Simulation summary

At the r2SCAN+SOC level, P2Pd8Sb in C2/m, monoclinic (under biaxial strain of -0.75% in the (100) plane) shows a calculated energy gap of 0.00 eV.
At the HISS level, Al6IrNiTi4 in Imm2, orthorhombic shows a mean density of states in a window of roughly ±0.4 eV centred on E_F of 0.421 states/eV per atom.
At the DFT-HSE06 level, Al2BP4Y in Imm2, orthorhombic shows a mean density of states in a window of roughly ±0.2 eV centred on E_F of 0.170 states/eV per atom.
According to LAK, NbWZr in Imma, orthorhombic (remark: doubtful: it includes the strain energy of another functional's geometry) has a formation enthalpy of 0.00 eV per atom.
At the r2SCAN+D3(BJ) level, C6H11NO2 in P-1, triclinic (ε_[010] = +0.5%, uniaxial) (remark: doubtful: a label or description may not fit the structure that was computed) shows an average Poisson strain of -0.135 %.
According to DFT-HSE06, Ag6Ge2O7 in P2_1, monoclinic (ε_[001] = -1%, uniaxial) has a unit cell dimension a of 5.508 Å, a unit cell dimension b of 10.03 Å, a c-axis length of 16.34 Å, a theoretical density of 6.652 g/cm³, a mean nearest-neighbour (NN) spacing of 1.934 Å and a minimum distance from Ge to its nearest neighbors of 1.733 Å. In the lab, Ag6Ge2O7 (P21) shows a = 5.371, b = 9.983, c = 16.225 Å (crystal structure determination, on the paper's own axes).
At the optB86b-vdW level, CaF6Rh in R-3, rhombohedral shows a mean density of states in a window of roughly ±0.2 eV centred on E_F of 0.915 states/eV per atom, a degree of spin polarisation around E_F of -97.79 % and a highest spin magnetic moment among all atomic sites of 0.672 μ_B.
At the DFT-PBEsol level, ordered Ga0.5Al0.5Se in I4/mcm, tetragonal ((001) in-plane biaxial strain of +1.5%, no out-of-plane cell relaxation) shows a strain energy per atom of 2.056 meV per atom and an avg. in-plane stress (+ = tension) of 1.054 GPa.